MACE-MPA-0+D3(BJ) (machine-learned potential) predicts that Cs2MgS2O6 (R-3m, #166) has a compression modulus of 45 GPa.

r2SCAN meta-GGA gives TiSiC2 (P3m1, #156) a formation energy from the elements of 0.25 eV atom⁻¹.

GGA-PBEsol gives Mg3Ru2 (P4132, #213) a calculated energy band gap of 0.00 eV.

MACE-MPA-0 (machine-learned potential) predicts that TaWCo6 (Fm-3m, #225) has a volume per atom of 11.9 Å³/atom.

PET-OMAD-S (machine-learned potential) gives ZrSi2 (Cmcm) a volume per atom of 16.3 Å³/atom. In the lab, ZrSi2 (Cmcm) shows a volume of 16.71 Å³/atom (diffraction).

PW91 predicts that ordered W0.5Mo0.5 (Cmme, #67) ((001) biaxial strain, ε = +0.75%) has a N(E) within ~0.2 eV of EF of 0.562 states/eV per atom and an average Fermi velocity of 7.341 10⁵ m/s.

DFT-LDA gives Ag2SiTeO6 (R3, #146) ((0001) biaxial strain, ε = +2.4%) a volume per atom of 12.1 Å³/atom.

r2SCAN meta-GGA gives PtCuAl (F-43m, #216) a N(E) within ~0.2 eV of EF of 0.390 states/eV per atom and an average Fermi velocity of 9.316 10⁵ m/s.